{"formula": "Hf3TiN4", "sg": "Pm-3m", "xc": "GGA-PBEsol", "atomic volume [Å³ per atom]": 10.9}
{"formula": "Ge2OF2", "sg": "C2/m", "case": "(001)-plane biaxial strain: -1%", "xc": "r2SCAN+rVV10", "remark": "doubtful: two programs disagree under rev-vdW-DF2", "b-axis length [Å]": 7.594, "average distance from each atom to its closest neighbor [Å]": 1.914, "maximum distance from Ge to its first-shell neighbors [Å]": 1.929}
{"formula": "NbWS4", "sg": "P-6m2", "case": "+2% uniaxial deformation along [11-20], cell otherwise fixed", "xc": "GFN1-xTB (tight binding)", "density of states within about 0.2 eV of the Fermi energy [states/eV per atom]": 0.760, "strain-induced change in total energy [meV/atom]": 3.255, "stress along the uniaxial loading direction (positive for tension) [GPa]": 2.871}
{"formula": "AlSb", "case": "lattice fixed to that of GaSb", "xc": "MACE-MPA-0+D3(BJ) (machine-learned potential)", "VRH shear modulus G [GPa]": 25.48, "E_VRH [GPa]": 67.53, "c11 [GPa]": 86.47, "c12 [GPa]": 53.40, "c44 [GPa]": 34.04, "Poisson's ratio νH in the Hill approximation": 0.325, "experiment": "unstrained AlSb (F-43m): shear modulus 32.5 GPa (isotropic average), C12 44.27 GPa (single crystal, 300 K), Poisson's ratio 0.268 (isotropic average of measured elastic constants); unstrained AlSb (cubic ZnS structure, F-43m): C11 89.4 GPa; unstrained AlSb (sphalerite, F-43m): C44 41.55 GPa (300 K, ultrasonic wave propagation); unstrained AlSb (zincblende, F-43m): Young's modulus 79.4 GPa (isotropic polycrystal average)"}
{"formula": "WMoO6", "sg": "P4/n", "case": "uniaxial strain ∥ [100]: +2%", "xc": "PET-OMat-S (machine-learned potential)", "atomic volume [Å³ per atom]": 14.4}
{"formula": "monoclinic Ga2Se3", "xc": "HSE06@PBE", "theoretical electronic band gap [eV]": 1.81, "experiment": "band gap 2.04 eV (β, 77 K, indirect, electroabsorption)"}
{"formula": "GaAlO3", "sg": "R32", "case": "29% unlike-species pairs, R32 ordering", "xc": "GGA-PBE", "remark": "doubtful: it includes the strain energy of another functional's geometry", "formation enthalpy [eV atom⁻¹]": -2.35}
{"formula": "HfZrTiSiO8", "sg": "I-4m2", "case": "+2% biaxial strain in the (110) plane, other dimensions held", "xc": "GW (G0W0@PBE)", "theoretical electronic band gap [eV]": 5.60}